DFT results

| crystal | space group | case | functional | remark | result | experiment |
|---|---|---|---|---|---|---|
| Rh | - | - | r²SCAN | - | atomic volume 13.8 Å³/atom | volume = 13.75 Å³/atom (diffraction) |
| SrW₂O₆ | C2/m | (010) surface plane, 17.6 Å thick | r2SCAN+rVV10 | - | VBM depth below vacuum 6.25 eV | - |
| Rb2H2Te | C2/c | (010) surface, 8.9 Å film | r2SCAN+D3(BJ)-ATM+SOC | doubtful: it includes the strain energy of another functional's geometry | surface energy σ 0.26 J m⁻² | - |
| SrTiSb₂ | R3̄m | (112̄0) surface plane, 8.2 Å thick | HSE | doubtful: this k-mesh is coarse for a metal | VBM depth below vacuum 3.86 eV | - |